{"compound": "wurtzite InSb", "system": "+2% biaxial strain in the (11-20) plane", "method": "GGA-PBE", "lattice constant a [Å]": 4.737, "lattice constant c [Å]": 7.856, "density [g/cm³]": 5.233, "mean distance to the nearest neighbour [Å]": 2.887, "shortest distance from Sb to its first shell of neighbours [Å]": 2.887, "longest distance from Sb to its first shell of neighbours [Å]": 2.922, "measured": "InSb (P63mc): a = 4.571, c = 7.522 Å (nanostructure, X-ray diffraction); unstrained InSb (zincblende, F-43m): density = 5.7751 g/cm³ (300 K)"}
{"compound": "Cs3AgO", "space_group": "P63/mmc", "method": "GGA-PBEsol", "lattice constant a [Å]": 7.933, "lattice constant c [Å]": 7.073, "density [g/cm³]": 4.502, "mean distance to the nearest neighbour [Å]": 3.025, "shortest distance from Cs to its first shell of neighbours [Å]": 2.789, "longest distance from Cs to its first shell of neighbours [Å]": 2.789}
{"compound": "InGa5N6", "space_group": "R3", "system": "+1.6% biaxial strain in the (11-20) plane", "method": "GGA-PBE", "lattice constant a [Å]": 5.736, "lattice constant c [Å]": 16.25, "density [g/cm³]": 5.967, "mean distance to the nearest neighbour [Å]": 1.993, "shortest distance from In to its first shell of neighbours [Å]": 2.154, "longest distance from In to its first shell of neighbours [Å]": 2.165}
{"compound": "Hf3NbO8", "space_group": "Amm2", "system": "+2.25% biaxial strain in the (001) plane", "method": "GGA-PBE", "lattice constant a [Å]": 3.677, "lattice constant b [Å]": 7.352, "lattice constant c [Å]": 10.35, "density [g/cm³]": 8.976, "mean distance to the nearest neighbour [Å]": 2.076, "shortest distance from O to its first shell of neighbours [Å]": 2.054}
{"compound": "HfZr3S8", "space_group": "P1", "system": "-0.8% uniaxial strain along [100]", "method": "GGA-PBE", "lattice constant a [Å]": 6.124, "lattice constant b [Å]": 6.403, "lattice constant c [Å]": 6.416, "density [g/cm³]": 4.742, "mean distance to the nearest neighbour [Å]": 2.544, "shortest distance from Zr to its first shell of neighbours [Å]": 2.496}
{"compound": "stannite Cu2CdSnSe4", "space_group": "I-42m", "system": "+1% biaxial strain in the (001) plane", "method": "GGA-PBEsol", "lattice constant a [Å]": 5.860, "lattice constant c [Å]": 11.24, "density [g/cm³]": 5.799, "mean distance to the nearest neighbour [Å]": 2.453, "shortest distance from Sn to its first shell of neighbours [Å]": 2.592, "longest distance from Sn to its first shell of neighbours [Å]": 2.592, "measured": "unstrained Cu2CdSnSe4 (stannite, I-42m): density = 5.77 g/cm³ (298 K); unstrained Cu2CdSnSe4 (tetragonal, I-42m): a = 5.834 Å"}
{"compound": "RuCo", "space_group": "R-3m", "method": "GGA-PBEsol", "remark": "not the ground state", "lattice constant a [Å]": 2.581, "lattice constant c [Å]": 12.38, "density [g/cm³]": 11.16, "mean distance to the nearest neighbour [Å]": 2.545, "shortest distance from Ru to another atom [Å]": 2.545}
{"compound": "Mn3Co3Pt2", "space_group": "P4mm", "system": "-2.4% uniaxial strain along [110]", "method": "GGA-PBE", "remark": "not the ground state", "lattice constant a [Å]": 3.739, "lattice constant c [Å]": 7.565, "density [g/cm³]": 11.49, "mean distance to the nearest neighbour [Å]": 2.559, "shortest distance from Mn to its first shell of neighbours [Å]": 2.604, "longest distance from Mn to its first shell of neighbours [Å]": 2.817}
{"compound": "MoAg", "space_group": "Cmmm", "system": "+1% uniaxial strain along [001]", "method": "GGA-PBEsol", "lattice constant a [Å]": 3.630, "lattice constant b [Å]": 3.814, "lattice constant c [Å]": 4.548, "density [g/cm³]": 10.75, "mean distance to the nearest neighbour [Å]": 2.632, "shortest distance from Ag to its first shell of neighbours [Å]": 2.632}
{"compound": "TaNbAl6", "space_group": "C2/m", "system": "+1.6% uniaxial strain along [001]", "method": "r²SCAN", "lattice constant a [Å]": 14.30, "lattice constant b [Å]": 3.821, "lattice constant c [Å]": 9.505, "density [g/cm³]": 5.711, "mean distance to the nearest neighbour [Å]": 2.706, "shortest distance from Ta to its first shell of neighbours [Å]": 2.711}
{"compound": "SbNbTe4", "system": "two-dimensional (2D) nanosheet, +3% uniaxial strain in its plane, at right angles to a shortest lattice vector", "method": "GGA-PBEsol", "lattice constant a [Å]": 3.646, "lattice constant b [Å]": 6.360, "mean distance to the nearest neighbour [Å]": 2.859, "height between the outermost atoms [Å]": 4.721, "shortest distance from Sb to its first shell of neighbours [Å]": 2.956, "longest distance from Sb to its first shell of neighbours [Å]": 3.316}
{"compound": "HfZrSn2S8", "space_group": "P3m1", "method": "PBE+D3(BJ)", "lattice constant a [Å]": 3.641, "lattice constant c [Å]": 23.30, "density [g/cm³]": 4.739, "mean distance to the nearest neighbour [Å]": 2.563, "shortest distance from Hf to its first shell of neighbours [Å]": 2.544, "longest distance from Hf to its first shell of neighbours [Å]": 2.546}
{"compound": "orthorhombic La2Ti2O7", "space_group": "Cmc21", "method": "r²SCAN", "lattice constant a [Å]": 3.909, "lattice constant b [Å]": 25.59, "lattice constant c [Å]": 5.579, "density [g/cm³]": 5.778, "mean distance to the nearest neighbour [Å]": 1.975, "shortest distance from Ti to its first shell of neighbours [Å]": 1.782, "measured": "La2Ti2O7 (P21): density = 5.6 g/cm³"}
{"compound": "Ti5VO10", "space_group": "Amm2", "system": "+1% biaxial strain in the (001) plane", "method": "GGA-PBEsol", "lattice constant a [Å]": 9.932, "lattice constant b [Å]": 3.820, "lattice constant c [Å]": 9.582, "density [g/cm³]": 4.113, "mean distance to the nearest neighbour [Å]": 1.919, "shortest distance from V to its first shell of neighbours [Å]": 1.928}
{"compound": "In5P2As3", "space_group": "R3m", "method": "GGA-PBEsol", "lattice constant a [Å]": 4.248, "lattice constant c [Å]": 51.99, "density [g/cm³]": 5.277, "mean distance to the nearest neighbour [Å]": 2.582, "shortest distance from P to its first shell of neighbours [Å]": 2.550, "longest distance from P to its first shell of neighbours [Å]": 2.579}
{"compound": "KLaTi2O6", "space_group": "P4/mmm", "system": "-1% biaxial strain in the (001) plane", "method": "DFT-LDA", "lattice constant a [Å]": 3.847, "lattice constant c [Å]": 7.670, "density [g/cm³]": 5.411, "mean distance to the nearest neighbour [Å]": 2.061, "shortest distance from La to its first shell of neighbours [Å]": 2.606, "longest distance from La to its first shell of neighbours [Å]": 2.744}
{"compound": "MnP-type PdSi", "space_group": "Pnma", "system": "at 1.5 GPa", "method": "GGA-PBEsol", "lattice constant a [Å]": 5.530, "lattice constant b [Å]": 3.434, "lattice constant c [Å]": 6.074, "density [g/cm³]": 7.746, "mean distance to the nearest neighbour [Å]": 2.427, "mean distance from the Pd site to its 10 nearest neighbours [Å]": 2.643, "measured": "PdSi (Pnma) at ambient pressure: density = 7.69 g/cm³; PdSi (Pnma): a = 5.599, b = 3.381, c = 6.133 Å (diffraction, on the paper's own axes)"}
{"compound": "2H-TaS2", "space_group": "P63/mmc", "method": "PBE+D3(BJ)", "lattice constant a [Å]": 3.300, "lattice constant c [Å]": 11.74, "density [g/cm³]": 7.351, "mean distance to the nearest neighbour [Å]": 2.467, "measured": "a = 3.315 Å (powder X-ray diffraction), density = 6.86 g/cm³ (hexagonal)"}
{"compound": "Ta3Nb3Ru2C4", "space_group": "P-3m1", "system": "-2% uniaxial strain along [1-100]", "method": "GGA-PBE", "lattice constant a [Å]": 3.083, "lattice constant c [Å]": 18.70, "density [g/cm³]": 11.42, "mean distance to the nearest neighbour [Å]": 2.266, "shortest distance from Ru to its first shell of neighbours [Å]": 2.746, "longest distance from Ru to its first shell of neighbours [Å]": 3.140}
{"compound": "PbWS2Se2", "space_group": "P2/m", "system": "+0.8% uniaxial strain along [001]", "method": "rev-vdW-DF2", "lattice constant a [Å]": 5.643, "lattice constant b [Å]": 3.372, "lattice constant c [Å]": 7.336, "density [g/cm³]": 7.367, "mean distance to the nearest neighbour [Å]": 2.527, "shortest distance from W to its first shell of neighbours [Å]": 2.420}
{"compound": "ScInN2", "space_group": "C2/m", "system": "-0.8% biaxial strain in the (001) plane", "method": "GGA-PBEsol", "lattice constant a [Å]": 21.05, "lattice constant b [Å]": 3.202, "lattice constant c [Å]": 5.627, "density [g/cm³]": 6.610, "mean distance to the nearest neighbour [Å]": 2.250, "shortest distance from Sc to its first shell of neighbours [Å]": 2.209}
{"compound": "CrTiCN", "space_group": "R3m", "method": "GGA-PBEsol", "remark": "not the ground state", "lattice constant a [Å]": 2.959, "lattice constant c [Å]": 14.17, "density [g/cm³]": 5.833, "mean distance to the nearest neighbour [Å]": 2.047, "shortest distance from N to its first shell of neighbours [Å]": 2.084, "longest distance from N to its first shell of neighbours [Å]": 2.098}
{"compound": "LaYTaNbO8", "space_group": "P2", "system": "-0.75% biaxial strain in the (001) plane", "method": "GGA-PBEsol", "lattice constant a [Å]": 5.149, "lattice constant b [Å]": 5.506, "lattice constant c [Å]": 5.404, "density [g/cm³]": 6.870, "mean distance to the nearest neighbour [Å]": 1.984, "shortest distance from La to its first shell of neighbours [Å]": 2.392}
{"compound": "Cd3SnS2Te2", "space_group": "P4/mmm", "system": "at 1 GPa", "method": "r²SCAN", "lattice constant a [Å]": 4.115, "lattice constant c [Å]": 11.83, "density [g/cm³]": 6.426, "mean distance to the nearest neighbour [Å]": 2.845, "shortest distance from Cd to its first shell of neighbours [Å]": 2.776, "longest distance from Cd to its first shell of neighbours [Å]": 3.141}